crystal; symmetry; system; theory; remark; cell volume per atom [A^3/atom]; experimental value
Cr3B4; #71; at 4 GPa; PET-OMat-S (machine-learned potential); -; 7.9; Cr3B4 (Immm) at ambient pressure: volume = 8.20 Å³/atom (diffraction)
CdTiO3; #62; -; DFT-PBEsol; -; 10.9; CdTiO3 (Pna21): volume = 11.03 Å³/atom (diffraction)
Nb3W2Mo3; #71; +1% biaxial strain in the (001) plane; DFT-PBEsol; -; 16.3; -
GeSi5; P-3m1; +1% uniaxial strain along [0001]; Tersoff (force field); -; 20.6; -
SrBaHfVO6; #216; spins ferromagnetic; DFT-PBEsol; -; 12.7; -
C6H16CoN10O8; P-1; +1.2% biaxial strain in the (001) plane; rVV10; -; 8.7; unstrained C6H16CoN10O8 (P-1): volume = 8.76 Å³/atom (193 K, diffraction)
MnAs2O6; P-31m; spins parallel; AM05+U; -; 10.6; -
KCuF6; #148; -; MS1; -; 14.3; -
SrTi3O7; #11; +2% uniaxial strain along [100]; DFT-r2SCAN; -; 12.3; -
YInPb2O7; Imma; -; r2SCAN+rVV10; -; 13.4; -
CrMoB4; #191; -; HSEsol; doubtful; 8.1; -
Hf2SnSe6; C2/m; -; BEEF-vdW; -; 28.9; -
Pb3Zn2S2Te3; #8; -; DFT-PBEsol; -; 29.6; -
InAl3BN5; Cm; -; PET-OMat-S (machine-learned potential); -; 10.5; -
C6H8N2O2; #14; -2% biaxial strain in the (010) plane; HSE06+D3; -; 8.4; unstrained C6H8N2O2 (P21/c): volume = 9.13 Å³/atom (100 K, diffraction)
Sr3Au6Zn3AlGa2; #22; -; PET-OMAD-S (machine-learned potential); -; 21.0; -
NiPt3; #123; -; EAM (force field); not the ground state; 13.9; -
Sc4TaCd5; #123; -; TM; doubtful: the cell isn't fully relaxed; 20.7; -
NaCl-type GaTe; -; -; MS-B86bl; -; 24.9; GaTe (C2/m): volume = 29.94 Å³/atom (diffraction)
Mg3Zn3S4Se2; P3m1; +2% uniaxial strain along [1-100]; PET-MAD-S 1.6 (machine-learned potential); -; 22.4; -
Al6Se5S; #156; at 1.5 GPa; PET-OMat-S+D3(BJ) (machine-learned potential); -; 22.9; -
Li6TaBiO8; Fmm2; -2% uniaxial strain along [010]; r2SCAN+SOC; -; 9.6; -
LaAu2; Cmmm; -; DFT-PBEsol; -; 23.2; -
K2BaPtO4; #119; +2% biaxial strain in the (001) plane; WC; -; 17.6; -
AuSn2Bi; P21/m; -; PET-OMat-S (machine-learned potential); -; 26.3; -
Ba2IrO4; #139; +1% biaxial strain in the (001) plane; DFT-PBEsol; -; 15.3; -
SrPbW2Se8; #82; -; PET-MAD-S 1.6 (machine-learned potential); -; 29.3; -
C5H6IN3O2; #19; at 1 GPa; r2SCAN+D3(BJ); -; 11.3; C5H6IN3O2 (P212121) at ambient pressure: volume = 12.28 Å³/atom (173 K, diffraction)
GaInAl2N4; #12; -1.5% uniaxial strain along [001]; PET-OMat-S (machine-learned potential); -; 9.8; -
Ti2Ag; #69; -; DFT-r2SCAN; -; 17.1; -
TiAg; Pm-3m; -; PET-OMat-S (machine-learned potential); -; 17.7; TiAg (P4/mmm): volume = 17.17 Å³/atom (diffraction)
CaCu2O2; #141; -; DFT-r2SCAN; -; 13.1; -